compound	symmetry	case	method	remark	result	expt.
Pt2Mo-type VNi2	Immm	(010) surface, 8.8 Å film	DFT-PBEsol	-	density of states within about 0.2 eV of the Fermi level 1.255 states/eV per atom	-
InGa3Se4	Cm	sheet, 1 layer	MS2	-	computed band gap 2.2 eV	-
CaB6(110)	No. 221	11.7 Å film	DFT-PBE	-	surface energy 2.9 J/m²	-
ordered HgS0.5Te0.5	No. 160	Sb atom occupying a Te lattice site, 1 in 7	DFT-PBEsol	-	lattice constant a 4.359 Å; lattice constant c 21.73 Å; mean distance from the doped site to its 4 nearest neighbours 2.700 Å; change in volume per atom -0.440 %	-
Co4HfZrSi4	P4/mmm	-	DFT-PBE	-	bulk modulus 188 GPa	-
RuNiAl2	P4/mmm	(110) surface, 6.3 Å film	DFT-PBEsol	-	surface energy 2.2 J/m²	-
SnSTe	No. 156	2D sheet, 3 layers	PBE+D3(BJ)	-	density of states within about 0.2 eV of the Fermi level 0.358 states/eV per atom	-
ordered In0.25Ga0.75Sb	No. 38	-	RPBE	doubtful: it includes the strain energy of another functional's geometry	formation energy -0.2 eV per atom	-
LiC	No. 71	B atom occupying a C lattice site, under -1.5% of biaxial strain in the (100) plane, 1 in 16	DFT-PBE	-	lattice constant a 3.674 Å; lattice constant b 4.757 Å; lattice constant c 5.286 Å; mean distance from the doped site to its nearest neighbour 1.370 Å; change in volume per atom 0.497 %	-
SnGeSi4(010)	No. 8	4.0 Å film, hydrogen-capped	WC	-	electron affinity 3.0 eV	-
Li3Cl2I(110)	No. 139	11.0 Å film	DFT-r2SCAN	-	ionization potential 6.6 eV	-
GaSe	No. 12	-	DFT-r2SCAN	-	mean electron effective mass 0.30 electron masses	GaSe (phase not stated): electron mass = 1.6 m_e (along c)
Ir3Al	No. 221	-	DFT (LDA)	-	density of states within about 0.4 eV of the Fermi level 0.927 states/eV per atom	-
TaMoS4	No. 59	2D sheet, 1 layer	DFT (LDA)	-	work function 6.1 eV	-
InGa2Sb3(100)	No. 44	4.4 Å film	DFT-PBE	-	ionization potential 4.6 eV	-
Nb5CN4(001)	No. 87	8.8 Å film	DFT-r2SCAN	-	work function 3.2 eV	-
iridarsenite (IrAs2)	P21/c	-	MACE-MPA-0+D3(BJ) (machine-learned potential)	-	formation energy -0.5 eV per atom	-
ordered In0.5Ga0.5Se	No. 8	2D sheet, 4 layers	HSE06@PBE	doubtful	ionization potential 5.4 eV	-
LiMg2	P63/mmc	(0001) surface, 22.7 Å film	MEAM (force field)	-	surface energy 0.7 J/m²	-
SbGaSe2Te	No. 8	2D sheet, 2 layers	PBE+D3(BJ)	-	cleavage energy 0.4 J/m²	-
Ba2LaNbO6(010)	No. 12	9.1 Å film	MACE-MPA-0 (machine-learned potential)	-	surface energy 1.1 J/m²	-
In3PAsSb	No. 44	-	PET-MAD-S 1.6 (machine-learned potential)	-	lowest optical phonon at the zone centre (negative if imaginary) 47.22 cm⁻¹	-
MoCrO5S	No. 6	2D sheet, 2 layers	HSEsol	doubtful	ionization potential 8.9 eV	-
ordered CdS0.6Se0.4(11-20)	No. 160	8.5 Å film	PET-OMat-S (machine-learned potential)	-	surface energy 0.3 J/m²	-
Ta2O5(010)	No. 65	19.5 Å film	DFT-PBE	-	computed band gap 1.0 eV	bulk Ta2O5 (Amm2): band gap = 4.0 eV (powder, diffuse reflectance)
2H-SiC	-	P atom occupying a C lattice site, 1 in 24	DFT-PBEsol	doubtful	net spin moment of the cell 0.332 μB; largest spin moment on one atom 0.004 μB	-
Ga2AlAs2Sb	No. 156	-	DFT-PBEsol	doubtful: it includes the strain energy of another functional's geometry	formation energy -0.2 eV per atom	-
Hf2TiCN2	No. 156	Cl atom occupying a C lattice site, 1 in 4	DFT-PBEsol	doubtful	substitution energy 1.8 eV	-
CrCo3S4Br4	-	2D sheet	DFT-PBEsol	doubtful: it includes the strain energy of another functional's geometry	formation energy -0.6 eV per atom	-
Cr2Ti2HfZrN6	No. 5	-	DFT-r2SCAN	-	density of states within about 0.4 eV of the Fermi level 0.330 states/eV per atom; spin polarisation near the Fermi level -14.00 %; largest spin moment on one atom 2.808 μB	-
CsRb3WSeO6	No. 143	-	DFT (LDA)	-	volume 22 Å³ per atom	-
InGa2As3(100)	No. 44	6.1 Å film	DFT-PBEsol	-	ionization potential 5.0 eV	-